crystal, space group, case, experiment, functional, remark, result
Zr4RuPt3Si4, Pm, -, -, GGA-PBE, -, lattice parameter a 6.639 Å; b 3.934 Å; lattice parameter c 7.559 Å
Nb₃TiHf₂N₆, P3m1, "O substitutional on N (O_{N}) (site 3 of 6), 16.7% O substitution", -, r²SCAN, -, average DOS within approximately ±0.4 eV of the Fermi level 0.336 states/eV per atom
lanthanum gallium oxide, -, "film, in (100) orientation,, about 8 Å thick, with selenium in place of the outermost oxygen", -, GGA-PBEsol, -, ionization potential (IP) 5.88 eV
(101̄0) Sc₂CO surface, R3̄m, t_film = 5.6 Å, -, GGA-PBEsol, -, surface energy γ 2.84 J m-2
(100) GaMnNi₂ surface, I4/mmm, t_film = 3.7 Å, -, GGA-PBEsol, -, magnetic moment 1.12 μ_B/atom
(100) MnVSi₄ surface, C2/m, t_film = 11.3 Å, -, GGA-PBEsol, doubtful, work function Φ 4.98 eV
A15 GaNb₃, Pm3̄n, "Al substitutional on Ga (Al_{Ga}), 25% Al substitution", -, optB88-vdW, -, average DOS within approximately ±0.4 eV of the Fermi level 1.264 states/eV per atom
gold, -, -, -, r²SCAN, -, average DOS within approximately ±0.4 eV of the Fermi level 0.303 states/eV per atom
K2NiF4-type MnSr₂O₄, -, "neutral Cu at an interstitial site (Cuᵢ), simulation box of 28 atoms", -, PW91, "doubtful: the moment doesn't fit the electron count, so bands are partly filled on this k-mesh", cell spin magnetic moment 0.778 μB; maximum atom-resolved spin moment 2.879 μB
L12 yttrium trialuminide, -, -, -, optB88-vdW, -, average DOS within approximately ±0.4 eV of the Fermi level 0.333 states/eV per atom
(112̄0) NiCoLa₂ surface, R3m, t_film = 8.1 Å, -, PET-OMat-S (machine-learned potential), doubtful: the cell's symmetry or starting geometry may have kept it from a lower structure, surface energy γ 0.79 J m-2
Ni₂Pd, Immm, -, -, BLYP, -, average DOS within approximately ±0.2 eV of the Fermi level 1.677 states/eV per atom; ⟨vF⟩ 2.323 10⁵ m/s; spin polarization ratio near the Fermi energy -83.24 %; maximum atom-resolved spin moment 0.738 μB
(110) NbTiGe₂Si₂ surface, F222, t_film = 8.5 Å, -, GGA-PBEsol, -, average DOS within approximately ±0.2 eV of the Fermi level 0.601 states/eV per atom
Ga₄N₃Cl₃, Cm, "2D slab, layer number N = 1", -, PBE+D3(BJ), doubtful, ionization potential (IP) 6.63 eV
β-Si3N4, P63/m, -, "formation enthalpy = -828 kJ/mol (powder, 298.15 K, fluorine combustion calorimetry)", GGA-PBEsol, doubtful: it includes the strain energy of another functional's geometry, heat of formation -1.36 eV/atom
SnGeSi4O12, C2, -, -, rigid-ion Morse (force field), -, GH 23.42 GPa; Hill Young's modulus EH 55.73 GPa; highest Γ-point phonon frequency of the simulation cell 1039 cm⁻¹; mixing energy relative to GeSi₂O₆ and SnSi₂O₆ in the C2 structure 6.653 meV atom⁻¹; VRH Poisson's ratio 0.190; longitudinal wave velocity of the polycrystalline aggregate 4.370 km/s
(001) tantalum disilicide surface, I4/mmm, t_film = 4.1 Å, -, r²SCAN, -, average DOS within approximately ±0.2 eV of the Fermi level 0.656 states/eV per atom
Ta₂LiNaO₆, R3, -, -, SevenNet-0 (machine-learned potential), -, C44 17.27 GPa; highest Γ-point phonon frequency of the simulation cell 761.1 cm⁻¹; VRH Poisson's ratio 0.304; longitudinal wave velocity of the polycrystalline aggregate 4.136 km/s; vt (polycrystal) 2.193 km/s; ΘD (elastic) 315.0 K
ordered Al₀.₅Ga₀.₅As, P4/mmm, -, -, PBE+D3(BJ), -, average DOS within approximately ±0.2 eV of the Fermi level 0.527 states/eV per atom
WTiO4, Imm2, "(100) surface, 6.0 Å film", -, r²SCAN, -, E_vac − E_CBM 3.88 eV
Mg3CdO4, P-43m, -, -, r2SCAN0, -, computed Eg 4.67 eV
Ge₂SiN₄, I4̄2d, "In substitutional on Ge (In_{Ge}), 25% In substitution", -, GGA-PBE, -, cell spin magnetic moment 1 μB; maximum atom-resolved spin moment 0.174 μB
SnGe₂Si₃N₈, C2, "In substitutional on Si (In_{Si}) (site 2 of 2), substituted fraction x = 1/6", -, r²SCAN, doubtful, substitution energy E_sub 4.63 eV
(110) Cu₃Ni surface, Pmmm, t_film = 4.1 Å, -, GGA-PBE, -, work function Φ 4.86 eV
ordered Mg₀.₂₅Cd₀.₇₅O, Amm2, -, -, PBEsol+D3, -, conduction-band effective mass 0.11 m0
NbTaLi₂O₆, R3, "neutral missing Ta atom (V_{Ta}), supercell size: 40 atoms, reference: pure elements", -, SevenNet-l3i5 (machine-learned potential), -, formation enthalpy 17.23 eV
(010) NiPdSi₂ surface, Pmc2₁, t_film = 5.9 Å, -, LDA, -, average DOS within approximately ±0.2 eV of the Fermi level 0.572 states/eV per atom
TiCoSi, Pnma, "(010) surface, 3.7 Å film", -, GGA-PBE, doubtful: it includes the strain energy of another functional's geometry, surface energy γ 2.27 J m-2
bismuth(III) bromide, C2/m, "2D slab, layer number N = 1", -, HSE06@PBE, -, ionization potential (IP) 7.72 eV
(100) D023 zirconium trialuminide surface, I4/mmm, t_film = 4.0 Å, "bulk ZrAl3 (tetragonal, I4/mmm): band gap = 0 eV (a metal, no gap)", r2SCAN+D3(BJ), -, computed Eg 0.00 eV
Ba₃Si₄, P4₂/mnm, "neutral missing Si atom (V_{Si}) (3-fold site), 28-atom supercell, Ba-rich conditions", -, PET-MAD-S 1.6 (machine-learned potential), -, formation enthalpy 0.14 eV
ordered Al₀.₂₅Ga₀.₇₅P, P4̄3m, -, -, HSE06@PBE, -, computed Eg 2.29 eV